When monoclinic La2Sc4As2S (No. 8) (biaxial ε∥ = -1.6%, (001) plane) is calculated with DFT-PBEsol, the atomic volume is 22.6 Å3/atom.
We ran PET-MAD-S 1.6 (machine-learned potential) on trigonal hafnium titanium bismuth phosphide HfTi3Bi2P2 (No. 156) and found that its atomic volume is 19.3 Å3/atom.
When triclinic Cu2HgSnSe2Te2 (No. 1) (50% unlike-species pairs, P1 ordering) is calculated with DFT-PBEsol, the atomic volume is 26.9 Å3/atom.
We ran DFT-r2SCAN on hexagonal CaMgOS (No. 186) and found that its atomic volume is 18.2 Å3/atom.
We ran DFT-r2SCAN on hexagonal magnesium molybdenum nitride MgMoN2 (No. 186) and found that its atomic volume is 10.8 Å3/atom. In the lab, MgMoN2 (P63/mmc) shows a volume of 9.68 Å³/atom (298 K, diffraction).
When orthorhombic iron cobalt silicide FeCoSi (No. 62) (biaxial ε∥ = -1.2%, (010) plane) is calculated with MACE-MPA-0 (machine-learned potential), the atomic volume is 10.9 Å3/atom.
We ran DFT-HSE06 on tetragonal yttrium gold phosphide Y2Au5P2 (No. 123) and found that its atomic volume is 19.2 Å3/atom.
We ran HSE06+D3 on rhombohedral BiZnPTe (No. 166) (biaxial ε∥ = +1%, (0001) plane) and found that its atomic volume is 26.1 Å3/atom.
We ran DFT-r2SCAN on tetragonal strontium hafnium lead oxide SrHfPb2O6 (No. 99) and found that its atomic volume is 14.8 Å3/atom.
When hexagonal Sn4C2TeSe (No. 187) is calculated with DFT-r2SCAN, the atomic volume is 20.3 Å3/atom.
We ran rev-vdW-DF2 on monoclinic bismuth selenide BiSe2 (No. 12) (uniaxial strain ε = -1.2% along [010]) and found that its atomic volume is 27.6 Å3/atom.
We ran r2SCAN+D3(BJ) on rhombohedral hafnium tantalum selenide Hf2TaSe6 (No. 148) (biaxial ε∥ = -1.6%, (0001) plane) and found that its atomic volume is 23.3 Å3/atom.